DFT results

crystal & symmetry & system & method & remark & result & experiment \\
\hline
LiCuGa2Se4 & I-4 & - & rMS-RPBEl & doubtful: it includes the strain energy of another functional's geometry & ΔHf -0.6 eV atom⁻¹ & - \\
YAuZnAl2 & I4mm & - & DFT-r2SCAN & - & density of states N(E) averaged over approximately EF ± 0.2 eV 0.347 states/eV per atom; directionally averaged bare plasma frequency 5.561 eV; ħω_p,ab 5.676 eV; unscreened plasma frequency along c 5.323 eV; product of resistivity and electron mean free path, averaged over directions 13.35 10⁻¹⁶ Ω m²; ρλ perpendicular to the c-axis 12.88 10⁻¹⁶ Ω m² & - \\
BeZn4Se2Te3 & Cm & - & DFT-HSE06 & without LO-TO splitting & maximum zone-center phonon frequency (no LO-TO splitting) 479 cm-1 & - \\
Hf2ZrGa3 & Cmmm & +0.75% (001) biaxial strain & DFT-PBEsol & - & density of states N(E) averaged over approximately EF ± 0.2 eV 0.669 states/eV per atom; strain energy per atom 1.189 meV per atom; mean biaxial stress (tension positive) 1.332 GPa & - \\
MgZn5Se6 & Cm & - & r²SCAN+D3(BJ) & - & directional harmonic mean hole mass ⟨1/mh*⟩⁻¹ 0.340 m₀; ΔH_mix relative to MgSe (R3m) and ZnSe (R3m) 8.918 meV per atom & - \\
SrPtCuZn & R3m & +0.8% uniaxial strain along [1-100] & PET-OMat-S (machine-learned potential) & without LO-TO splitting & maximum zone-center phonon frequency (no LO-TO splitting) 211 cm-1 & - \\
Ca3La4O9 & R32 & - & MN12-L & - & calculated band gap 3.2 eV & - \\
Zr2MoAu & Fm-3m & - & PET-OMat-S (machine-learned potential) & - & average volume per atom 19 Å³/atom & - \\
PdCu2 & C2/m & +1.2% strain applied along the [100] axis & DFT-HSE06 & - & calculated band gap 0.0 eV & - \\
InAlO3 & R-3 & - & DFT-PBEsol & - & bulk modulus B0 199 GPa & - \\
ScAlO3 & Pmn21 & - & DFT-PBEsol & without LO-TO splitting & maximum zone-center phonon frequency (no LO-TO splitting) 1042 cm-1 & - \\
TiMn2 & I4/mmm & - & SCAN & - & density of states N(E) averaged over approximately EF ± 0.2 eV 0.646 states/eV per atom; average Fermi velocity 3.006 10⁵ m/s & - \\
Sr2SnI6 & C2/m & +3% biaxial strain in the (001) plane & HSE06+D3(BJ) & - & calculated minimum vertical band gap 3.078 eV; strain energy per atom 6.131 meV per atom; mean biaxial stress (tension positive) 0.730 GPa & - \\
Cd2Pb2SnS5 & R3m & - & DFT-HSE06 & - & calculated minimum vertical band gap 1.083 eV & - \\
SrCa5S2Se4 & C2/m & - & DFT-PBEsol & doubtful & conduction-band effective mass 0.39 m₀ & - \\
AgPtSb & F-43m & lattice parameters set to CuPtSb values & DFT-PBEsol & - & calculated band gap 0.0 eV & - \\
Sn2GeSSe5 & P3m1 & - & rVV10 & - & single-crystal elastic constant C44 7.51 GPa; Poisson's ratio (Hill) 0.328 & - \\
RbK2TlBr4 & P2/m & - & DFT-r2SCAN & - & static k value 8 & - \\
Y2N & I41/amd & - & DFT-HSE06 & - & average volume per atom 21 Å³/atom & - \\
BaPtAl2 & R3m & - & DFT-PBEsol & - & average volume per atom 25 Å³/atom & - \\
tetragonal BaO2 & I4/mmm & -1% strain applied along the [100] axis & PET-MAD-S 1.6 (machine-learned potential) & - & average volume per atom 16 Å³/atom & unstrained BaO2 (I4/mmm): volume 16.33 Å³/atom (diffraction) \\
Sc4Au6LiCu & I4mm & - & SevenNet-0 (machine-learned potential) & without LO-TO splitting & maximum zone-center phonon frequency (no LO-TO splitting) 368 cm-1 & - \\
RaPbWO6 & P312 & - & DFT (LDA) & - & average high-frequency dielectric constant 4.899; direction-averaged n(0) 2.213 & - \\
SrAg2GaGe & Imm2 & lattice parameters set to SrZn2GaGe values & DFT-HSE06 & - & density of states N(E) averaged over approximately EF ± 0.2 eV 0.310 states/eV per atom & - \\